Simulation summary

Within PBEsol, rhombohedral InMg2AgSc4 (R-3m, #166) is found to have an E_form of -0.23 eV per atom.
tetragonal Mn4WTa5 (P4/mmm, #123) (3 GPa) was studied in rMS-RPBEl, where its DOS within ~0.2 eV of E_F equals 0.491 states/eV per atom.
tetragonal CuAg9 (P4/m, #83) (under biaxial strain of +3% in the (100) plane) was studied in EAM (force field), where its E(ε) − E(0) equals 7.868 meV atom⁻¹ and its avg. in-plane stress (+ = tension) equals 2.236 GPa.
cubic AlCu4 (P213, #198) was studied in r2SCAN, where its cell parameter a equals 6.250 angstrom, its crystallographic density D_x equals 7.649 g/cm^3, its ⟨d_NN⟩ equals 2.448 angstrom, its smallest first-neighbour distance of aluminum equals 2.358 angstrom and its largest Al–ligand distance in the first coordination shell equals 2.648 angstrom.
trigonal Pd2Co5Pt3 (P3m1, #156) (keeping the Fe3Co5Pd2 lattice) was studied in r2SCAN, where its ⟨d_NN⟩ equals 2.484 angstrom and its avg. NN distance at the Pt site (12 neighbors) equals 2.622 angstrom.
Within PBEsol, monoclinic CuAg2FeO4 (P2/m, #10) ([010], [001] shear strain component = +6.75%) is found to have a ⟨d_NN⟩ of 1.937 angstrom, a smallest first-neighbour distance of oxygen of 1.867 angstrom and a largest O–ligand distance in the first coordination shell of 2.145 angstrom.
Within PBEsol, tetragonal Pr2S2Te (I4/mmm, #139) is found to have a mean atomic volume of 26.7 Å³/atom.
Within PBEsol, wolframite InTaO4 (P2/c) is found to have a K_0 of 181 GPa. In experiments on it, the bulk modulus is 179 GPa (wolframite).
Fe6GeO8 (Fm-3m) (at 6 GPa) was studied in PBEsol+SOC, where its net magnetization equals 0.80 μB/atom.
La2PbHfO6 (R3) was studied in r2SCAN, where its strong-absorption onset (α = 10 μm⁻¹) equals 3.651 eV, its reflectivity R(λ = 589 nm) equals 15.22 %, its n(589 nm) equals 2.279, its extinction coefficient at 589 nm equals 0.000, its n(193 nm) equals 2.400 and its extinction coefficient at 193 nm equals 1.444.
Within evGW@r2SCAN, tetragonal BiLa2Na2Cl5 (I4/mmm, #139) is found to have a calculated minimum vertical band gap of 0.546 eV.
Within PBEsol, trigonal palladium(II) metaarsenate (PdAs2O6) (P-31m, #162) (under biaxial strain of -1% in the (10-10) plane) is found to have a DOS within ~0.2 eV of E_F of 0.434 states/eV per atom, an E(ε) − E(0) of 1.697 meV atom⁻¹ and an avg. in-plane stress (+ = tension) of -2.440 GPa.
tetragonal CClN (I4mm, #107) (4 GPa) was studied in PET-OMAD-S+D3(BJ) (machine-learned potential), where its lowest zone-center optical phonon frequency (negative if imaginary) equals 196.9 cm⁻¹.
Within WC, tetragonal Pd2PtMn (P4/mmm, #123) (remark: doubtful: it includes the strain energy of another functional's geometry) is found to have an E_form of -0.21 eV per atom.
tetragonal Ag2BaGeSe4 (I-42m, #121) was studied in LDA (remark: doubtful: it includes the strain energy of another functional's geometry), where its E_form equals -0.65 eV per atom.
Within HISS, TiCu5 (F-43m) (+0.5% uniaxial strain along [110]) is found to have a DOS within ~0.2 eV of E_F of 0.452 states/eV per atom, an E(ε) − E(0) of 0.176 meV atom⁻¹ and a uniaxial stress (tension positive) of 0.883 GPa.
Within HSE06, inverse spinel nickel gallium oxide (Imma, #74) is found to have a net magnetization of 0.29 μB/atom.
rhombohedral Ag3AsSe3 (R3c, #161) (under biaxial strain of -1.5% in the (0001) plane) was studied in PBEsol, where its calculated minimum vertical band gap equals 0.886 eV.
tetragonal SnCo2Pt5 (I4/mmm, #139) was studied in WC (remark: doubtful: it includes the strain energy of another functional's geometry), where its E_form equals -0.18 eV per atom.
Within PBEsol, rhombohedral B7As3Bi4 (R3m, #160) is found to have a calculated band gap of 0.00 eV.
orthorhombic LaSr4Ba (Amm2, #38) was studied in PET-OMat-S (machine-learned potential), where its modulus of rigidity (Hill average) equals 4.79 GPa, its Young's modulus E in the Hill approximation equals 12.73 GPa, its Poisson's ratio (Voigt–Reuss–Hill average) equals 0.329, its longitudinal acoustic velocity (polycrystalline average) equals 2.378 km/s, its shear sound speed (polycrystalline) equals 1.202 km/s and its θ_D from elastic constants equals 107.3 K.
Within PBEsol, monoclinic CdSn2PbS4 (P2/m, #10) is found to have an E_form of -0.47 eV per atom.
Within GFN1-xTB (tight binding), tetragonal niobium(II) sulfide (NbS) (I41md, #109) (remark: doubtful: it relaxed to a cell whose proportions differ from the given one's by over 8%) is found to have a mean atomic volume of 16.5 Å³/atom. In the lab, NbS (P-6m2) shows a volume of 15.55 Å³/atom (diffraction).
Within PBEsol, Ti2Pt2InSb (I-42d) (+2.4% biaxial strain in the (001) plane, other dimensions held) is found to have a calculated minimum vertical band gap of 0.680 eV.
Within r2SCAN+D3(BJ), CdN6 (P21/c) (remark: doubtful: it includes the strain energy of another functional's geometry) is found to have an E_form of 0.40 eV per atom. When CdN6 (Pbca) is measured, the formation enthalpy is 445 kJ/mol.
CsNaO2 (C2/c) was studied in LDA, where its reciprocal of the direction-averaged inverse hole effective mass equals 2.747 m_e.
cubic thallium(I) astatide (TlAt) (Fm-3m, #225) was studied in r2SCAN, where its m_e* equals 0.26 m_e.
La3AuN3 (P4/mmm) (+1.5% uniaxial strain along [100]) was studied in PBEsol, where its DOS within ~0.2 eV of E_F equals 0.266 states/eV per atom, its E(ε) − E(0) equals 1.921 meV atom⁻¹ and its uniaxial stress (tension positive) equals 2.305 GPa.
Within HSE06, Rb2NiF4 (I4/mmm) (spins up-up-down) is found to have a calculated band gap of 5.41 eV.
Within mBJ, tetragonal W2SO5 (P4mm, #99) is found to have a calculated band gap of 1.66 eV.
Within r2SCAN, Na2Li2IrO4 (C2/m) is found to have a mean atomic volume of 11.1 Å³/atom.
Within optB88-vdW, trigonal Mn2SrTe3 (P-3m1, #164) (remark: not the ground state) is found to have a calculated band gap of 0.00 eV.